First-principles data

triclinic HfScRbO4 (No. 2)
functional: HSE06 hybrid DFT
calculated minimum direct energy gap: 5.84 eV
mass per unit volume: 5.21 g/cm^3
formation energy ΔEcp relative to the most competing phases: -16 meV/atom

rhombohedral Ca2H3Br (No. 166)
functional: HSE06 hybrid DFT
calculated minimum direct energy gap: 1.83 eV

CaY2ThTe6 (C2/m)
functional: HSE06 hybrid DFT
calculated minimum direct energy gap: 2.22 eV

monoclinic Au2Rb2P2Se6 (No. 12)
functional: HSE06 hybrid DFT
calculated minimum direct energy gap: 1.82 eV
experiment: band gap = 1.95 eV (powder, 295 K, diffuse reflectance absorption edge)

LiMn4O8 (P2/m)
functional: r2SCAN+U
calculated minimum direct energy gap: 0.91 eV

orthorhombic AuNaF4 (No. 54)
functional: r2SCAN meta-GGA
calculated minimum direct energy gap: 2.57 eV

orthorhombic BeY2O4 (No. 62)
functional: r2SCAN meta-GGA
calculated minimum direct energy gap: 4.74 eV

BaSiN2 (Cmce)
functional: HSE06 hybrid DFT
calculated minimum direct energy gap: 4.30 eV
experiment: optical gap = 4.1 eV (roughly, at an unstated temperature)

ilmenite NaBiO3 (R-3)
functional: HSE06 hybrid DFT
calculated minimum direct energy gap: 2.73 eV

monoclinic BiCs3F6 (No. 14)
functional: DFT (PBE)
calculated minimum direct energy gap: 4.98 eV

cubic Li4Ge3O8 (No. 213), spin-paired calculation
functional: r2SCAN+U
calculated minimum direct energy gap: 4.89 eV

rhombohedral Ga2CaAs2 (No. 166)
functional: HSE06 hybrid DFT
calculated minimum direct energy gap: 0.51 eV

palmierite-type Nb2Ba3O8
functional: HSE06 hybrid DFT
calculated minimum direct energy gap: 6.28 eV

tetragonal SnMnK2P (No. 111)
functional: r2SCAN meta-GGA
calculated minimum direct energy gap: 0.58 eV

tetragonal CuCs5O2S (No. 123)
functional: HSE06 hybrid DFT
calculated minimum direct energy gap: 2.20 eV

monoclinic RuO4 (No. 15)
functional: HSE06 hybrid DFT
calculated minimum direct energy gap: 3.72 eV